Calculated properties

Q: What does vdW-DF-C09 give for Mn3Sn (P6_3/mmc, no. 194)?
A: The maximum local spin moment is 1.643 μB.
Experiment gives it an ordered moment of 3 μB (for Mn, by neutron diffraction).

Q: What does vdW-DF-cx give for a freestanding sheet of MnNi2Cl6 (C2/m, no. 12) (1L)?
A: The total magnetic moment per atom is 1.0 μ_B/atom.

Task: estimate the revTPSS result for 2H-WTe2 (P6_3/mmc, no. 194).
Answer: directional harmonic mean hole mass ⟨1/mh*⟩⁻¹ 0.468 m₀

Q: What does GGA-PBEsol give for AsP2N5 (Cm)?
A: The polycrystalline longitudinal sound velocity is 7.384 km/s, the polycrystalline transverse sound velocity is 4.636 km/s and the θD from elastic constants is 702.5 K.

Task: estimate the GGA-PBEsol result for the (110) surface of ScZrCu2 (P4/mmm) (4.5 Å film).
Answer: average distance from each atom to its closest neighbor 2.577 Å, extent of the slab's atomic coordinates along the surface normal 2.547 Å and smallest interatomic separation 2.567 Å

Q: What does PBE0@PBE give for Ge2Si3 (C2/m)?
A: The calculated direct gap Eg,dir is 2.030 eV.

Task: estimate the r²SCAN result for In substituting for Si in SiGe3C4 (P-43m) (1 in 4).
Answer: lattice parameter a 4.562 Å, mean distance between the dopant and its 4 nearest neighbours 2.165 Å and relative change in mean atomic volume 3.125 %

Task: estimate the optB88-vdW result for BiSbSe2Te (R3m, no. 160).
Answer: lowest zone-centre optic mode frequency (negative when imaginary) 46.67 cm^-1